TiPd in P4/mmm, tetragonal by PET-OMat-S (machine-learned potential) => cell volume per atom 15.9 Å³/atom; vs lab value: TiPd (Pm-3m): volume = 16.08 Å³/atom (diffraction)
ZrTi2PdSi4 in Pm, monoclinic by PBEsol => cell volume per atom 15.2 Å³/atom
Fe2PtNi3 in R-3m by EAM (force field) => cell volume per atom 11.3 Å³/atom
Mg2CdZnS4 in P3m1, trigonal by r2SCAN => cell volume per atom 22.5 Å³/atom
MgSiB4 in Cmmm, orthorhombic by MACE-MPA-0 (machine-learned potential) => cell volume per atom 8.9 Å³/atom
SiSe in P63mc, hexagonal by rev-vdW-DF2 => cell volume per atom 26.5 Å³/atom
Sr2MgTe3 in P-3m1, P-3m1 order with 17% unlike pairs by r2SCAN => cell volume per atom 33.7 Å³/atom
Ti5AlC2 in P-6m2 by PET-OMAD-S (machine-learned potential) => cell volume per atom 13.7 Å³/atom
Ba2HfOS3 in Immm by vdW-DF-cx => cell volume per atom 23.8 Å³/atom
Sr2PbO4-type Cd2SnO4 by optPBE-vdW => cell volume per atom 13.4 Å³/atom; vs lab value: volume = 12.51 Å³/atom (diffraction)
ZrIrCo4 in F-43m, cubic, +1.5% uniaxial strain along [001] by PET-OMat-S (machine-learned potential) => cell volume per atom 13.1 Å³/atom
TiW2NiSi4 in Pm, monoclinic, -1.2% uniaxial strain along [010] by PET-OMat-S (machine-learned potential) (remark: doubtful: it relaxed to a cell whose proportions differ from the given one's by over 8%) => cell volume per atom 13.8 Å³/atom
SbGaNAs in Pmm2, orthorhombic by PBEsol => cell volume per atom 19.6 Å³/atom
TaIrCo2 in Amm2 by r2SCAN => cell volume per atom 13.0 Å³/atom
CoCu6Al7 in P2/m, monoclinic by PBEsol => cell volume per atom 12.6 Å³/atom
Cu8Ge in I4/mmm, tetragonal, -1% biaxial strain in the (001) plane by PBEsol => cell volume per atom 11.8 Å³/atom
V3Cr3Ge2 in Pmm2, orthorhombic by PET-OMat-S (machine-learned potential) => cell volume per atom 12.7 Å³/atom
Hf3S4SeTe in P3m1 by r2SCAN+D3(BJ) => cell volume per atom 23.9 Å³/atom
ScNbMnFe in F-43m, cubic by PBEsol => cell volume per atom 14.1 Å³/atom
Sc2STe2 in R-3m, -1.6% biaxial strain in the (0001) plane by r2SCAN+rVV10 => cell volume per atom 25.5 Å³/atom
Mg3BN3 in P4/mmm, tetragonal, -2% biaxial strain in the (001) plane by PBEsol => cell volume per atom 10.3 Å³/atom; vs lab value: unstrained Mg3BN3 (P63/mmc): volume = 12.46 Å³/atom (diffraction)
B2 CoGa in Pm-3m, cubic by r2SCAN+SOC => cell volume per atom 11.5 Å³/atom; vs lab value: volume = 11.92 Å³/atom (diffraction)
NiCu2Mn2O6 in R3 by PET-OMat-S+D3(BJ) (machine-learned potential) => cell volume per atom 10.1 Å³/atom
ordered Hf0.5Ti0.5O2 in P-421m, tetragonal, +0.8% biaxial strain in the (001) plane by PBEsol => cell volume per atom 11.5 Å³/atom